DFT results

DFT (PBEsol) gives hexagonal Zr4SnC2Se (space group No. 187) a cell volume per atom of 16.8 Å3/atom.

r²SCAN+D3(BJ) gives rhombohedral RaSnF6 (space group No. 148) a cell volume per atom of 15.2 Å3/atom.

AM05+SOC gives tetragonal SrMg2H6 (space group No. 123) a cell volume per atom of 12.7 Å3/atom.

SevenNet-0 (machine-learned potential) predicts that spinel ZnIn2O4 (space group No. 227) has a cell volume per atom of 13.3 Å3/atom.

SCAN0 predicts that monoclinic InGa3As3Sb (space group No. 6) has a cell volume per atom of 25.0 Å3/atom.

WC predicts that trigonal Cd3SSe2 (space group No. 156) has a cell volume per atom of 26.7 Å3/atom.

DFT (PBEsol) predicts that trigonal BaSrAu2P2 (space group No. 164) has a cell volume per atom of 23.6 Å3/atom.

DFT-LDA gives La3SbBiAs (space group C2/c) (at 0.5 GPa) a cell volume per atom of 31.5 Å3/atom.

AM05 gives rhombohedral Mg2GaBiO6 (space group No. 146) a cell volume per atom of 11.0 Å3/atom.

HSE06 hybrid DFT predicts that hexagonal Ti4AuGaC2 (space group No. 187) has a cell volume per atom of 13.6 Å3/atom.

DFT-LDA predicts that trigonal ZrMoS3Te (space group No. 156) (at 4 GPa) (remark: doubtful) has a cell volume per atom of 18.6 Å3/atom.

PET-OMat-S (machine-learned potential) predicts that trigonal MgLaCo2P2 (space group No. 164) has a cell volume per atom of 15.8 Å3/atom.

DFT (PBEsol) gives triclinic AgMnInSe3 (space group No. 1) a cell volume per atom of 25.9 Å3/atom.

optB86b-vdW predicts that CaHAs (space group Pnma) has a cell volume per atom of 18.7 Å3/atom.

MS1 predicts that monoclinic In2AlBi3 (space group No. 8) has a cell volume per atom of 28.1 Å3/atom.

MS0 predicts that γ-Si3N4 (space group No. 227) (+1.6% uniaxial strain along [001]) has a cell volume per atom of 8.3 Å3/atom. When unstrained Si3N4 (P63/m) is measured, the volume is 10.40 Å³/atom (295 K, diffraction).